{"formula": "Hg4ZnSe2Te3", "sg": "R3m, no. 160", "xc": "SG4", "average volume per atom [Å3/atom]": 30.9}
{"formula": "Cu2HgSiSe2Te2", "sg": "C2", "xc": "LDA", "average volume per atom [Å3/atom]": 24.2}
{"formula": "LaAuSi", "sg": "Pmma, no. 51", "xc": "r²SCAN", "average volume per atom [Å3/atom]": 23.5}
{"formula": "SiS2", "sg": "Pna21, no. 33", "xc": "GGA-PBEsol", "average volume per atom [Å3/atom]": 21.5, "experimental value": "SiS2 (I-42d): volume 21.34 Å³/atom (diffraction)"}
{"formula": "Sc4AsSe3", "sg": "Cmmm, no. 65", "case": "+1% biaxial strain in the (001) plane", "xc": "GGA-PBEsol", "average volume per atom [Å3/atom]": 20.0}
{"formula": "Na4H2ClBr", "sg": "P2/m, no. 10", "case": "at 6 GPa", "xc": "LAK", "average volume per atom [Å3/atom]": 16.2}
{"formula": "Na2CdZn3AlGaS8", "sg": "P1", "xc": "optPBE-vdW", "average volume per atom [Å3/atom]": 22.7}
{"formula": "HfSn4S6Se4", "sg": "P3m1", "case": "+0.75% biaxial strain in the (0001) plane", "xc": "rVV10", "average volume per atom [Å3/atom]": 24.9}
{"formula": "AgAl3", "sg": "Pmmn, no. 59", "xc": "EAM (force field)", "average volume per atom [Å3/atom]": 16.7}
{"formula": "B3As2Sb", "sg": "I-4m2, no. 119", "xc": "OFR2", "average volume per atom [Å3/atom]": 15.2}
{"formula": "Sc2AsTe", "sg": "R-3m", "xc": "GGA-PBEsol", "average volume per atom [Å3/atom]": 22.1}
{"formula": "VWP2", "sg": "Imm2, no. 44", "xc": "r2SCAN+D3(BJ)-ATM", "average volume per atom [Å3/atom]": 13.7}
{"formula": "GaAl3PBi3", "sg": "Cm, no. 8", "xc": "rMS-RPBEl", "average volume per atom [Å3/atom]": 29.3}
{"formula": "InBPAs", "sg": "Pmm2, no. 25", "xc": "PET-OMAD-S (machine-learned potential)", "average volume per atom [Å3/atom]": 18.6}
{"formula": "Ir2Ag5", "sg": "C2/m, no. 12", "xc": "r2SCAN+rVV10", "average volume per atom [Å3/atom]": 16.2}
{"formula": "AlP3", "sg": "R-3m, no. 166", "xc": "GFN1-xTB (tight binding)", "average volume per atom [Å3/atom]": 16.5}
{"formula": "L12 MnNi3", "sg": "Pm-3m", "case": "-0.8% biaxial strain in the (001) plane", "xc": "TM", "average volume per atom [Å3/atom]": 10.9, "experimental value": "unstrained MnNi3 (Pm-3m): volume 11.60 Å³/atom (diffraction)"}
{"formula": "MgPb2Sn2Te5", "sg": "Imm2, no. 44", "xc": "TM", "average volume per atom [Å3/atom]": 31.2}
{"formula": "NaIn3", "sg": "I4/mmm", "xc": "PET-OMAD-S (machine-learned potential)", "average volume per atom [Å3/atom]": 24.8}
{"formula": "Ga3AlP2As2", "sg": "Cm, no. 8", "xc": "GGA-PBEsol", "average volume per atom [Å3/atom]": 21.4}
{"formula": "Mg4SSe3", "sg": "Amm2, no. 38", "xc": "HISS", "average volume per atom [Å3/atom]": 25.2}
{"formula": "Cu2CdSiSeSTe2", "sg": "P1", "xc": "MACE-MPA-0 (machine-learned potential)", "average volume per atom [Å3/atom]": 25.1}
{"formula": "SnPb3STeSe2", "sg": "Pmm2, no. 25", "case": "+1% uniaxial strain along [100]", "xc": "r²SCAN", "average volume per atom [Å3/atom]": 30.1}
{"formula": "VCrB2", "sg": "Amm2, no. 38", "case": "at 10 GPa", "xc": "optB86b-vdW", "average volume per atom [Å3/atom]": 8.4}